ordered MoS0.5Se1.5 (space group #164) / r2SCAN+rVV10 (remark: doubtful: it includes the strain energy of another functional's geometry) / energy of formation: -0.81 eV per atom
orthorhombic PtSi / DFT-PBE / bulk modulus: 172 GPa
FeVO4 (space group Cmmm) / DFT-PBEsol / density of states within about 0.2 eV of the Fermi level: 0.693 states/eV per atom / spin polarisation near the Fermi level: -67.39 % / largest spin moment on one atom: 1.406 μB [expt.: FeVO4 (P-1): ordered moment = 4.51 μB (for Fe, the largest of three sites, along the ellipse's major axis, at 2 K, by neutron diffraction)]
Nd2Hf2O7 (space group Fd-3m) / DFT-PBE / lattice constant a: 10.70 Å / density: 8.214 g/cm³ / mean distance to the nearest neighbour: 2.154 Å [expt.: a = 10.646 Å (polycrystal, 295 K, synchrotron X-ray diffraction), density = 8.38 g/cm³]
K3 Nb2 O9 Ta1 (space group #99), shear strain of +1.5% between the [110] and [001] directions / PET-OMat-S (machine-learned potential) (remark: doubtful: the cells may differ in a second way, such as a distortion that only some of them made, so their differences needn't come from the stated change) / energy relative to the unstrained cell: -0.129 meV/atom
As1 Ga1 In1 P1 (space group #160), -1.5% axial strain in the [11-20] direction / HSE06@PBE / calculated smallest direct gap: 0.752 eV
Ag8 O6 V1 (space group #185) / PBE+U / lattice constant a: 5.600 Å / lattice constant c: 17.35 Å
Hf1 Pt7 Si8 (space group #6) / DFT-r2SCAN / mean distance from the Hf site to its 10 nearest neighbours: 2.767 Å
ordered ZrS1.5Se0.5 (space group #156) / vdW-DF-C09 / calculated band gap: 0.46 eV
O1 Sn1 (space group #36) / DFT-r2SCAN (remark: doubtful: it includes the strain energy of another functional's geometry) / energy of formation: -1.27 eV per atom [expt.: O1 Sn1 (P4/nmm): formation enthalpy = -68.4 kcal/mol (single crystal, 298 K)]
Cd1 Cs2 I6 Sn1 (space group #83), (100) biaxial strain, ε = -0.75% / DFT-PBE (remark: doubtful) / mean electron mass: 0.35 electron masses
In3 O6 Sc1 (space group #8) / mBJ (remark: doubtful) / hole mass (harmonic mean over directions): 2.165 m_e